First-principles data

According to MACE-MPA-0 (machine-learned potential), Al₄NiPtRu₂ in Pm (remark: doubtful: it relaxed to a cell whose proportions differ from the given one's by over 8%; without LO-TO splitting) has a top zone-centre optical mode of 347 1/cm.
According to PBE+U, zirconium nitride fluoride (ZrNF) in F4̄3m (remark: without LO-TO splitting) has a top zone-centre optical mode of 501 1/cm.
At the PET-OMAD-S (machine-learned potential) level, CN₃Nb₄ in R3̄m (remark: without LO-TO splitting) shows a top zone-centre optical mode of 670 1/cm.
According to PET-OMat-S (machine-learned potential), CCd₂Mn₆N in P4/mmm (remark: without LO-TO splitting) has a top zone-centre optical mode of 568 1/cm.
According to DFT-r2SCAN, wurtzite CdSe in P63mc (remark: without LO-TO splitting) has a top zone-centre optical mode of 184 1/cm.
According to MACE-MPA-0 (machine-learned potential), SiTiY in P4/nmm (remark: without LO-TO splitting) has a top zone-centre optical mode of 277 1/cm.
According to MACE-MPA-0 (machine-learned potential), Fe₆NiPt in P6̄m2 (remark: without LO-TO splitting) has a top zone-centre optical mode of 221 1/cm.
In the lab, TaP (I41md) at ambient pressure shows a highest zone-centre phonon of 411 cm⁻¹ (single crystal, Raman at room temperature). At the MACE-MPA-0 (machine-learned potential) level, TaP in P63/mmc (at 5 GPa) (remark: without LO-TO splitting) shows a top zone-centre optical mode of 401 1/cm.
In experiments on InN (F-43m), the highest zone-centre phonon is 457 cm⁻¹ (film, Raman scattering). According to r2SCAN+rVV10, rock-salt indium nitride (remark: without LO-TO splitting) has a top zone-centre optical mode of 297 1/cm.
When unstrained GaN (P63mc) is measured, the highest zone-centre phonon is 692 cm⁻¹ (300 K, inelastic x-ray scattering). According to DFT-PBEsol, gallium nitride (GaN) ((0001) plane strained biaxially by -0.75%) (remark: without LO-TO splitting) has a top zone-centre optical mode of 684 1/cm.
At the DFT-PBEsol level, ordered Ta₀.₅Nb₀.₅C in P6̄m2 (lattice fixed to that of TaNbN₂) (remark: without LO-TO splitting) shows a top zone-centre optical mode of 760 1/cm.
According to MACE-MPA-0 (machine-learned potential), CdMg₂O₄Zn in Pm (remark: without LO-TO splitting) has a top zone-centre optical mode of 525 1/cm.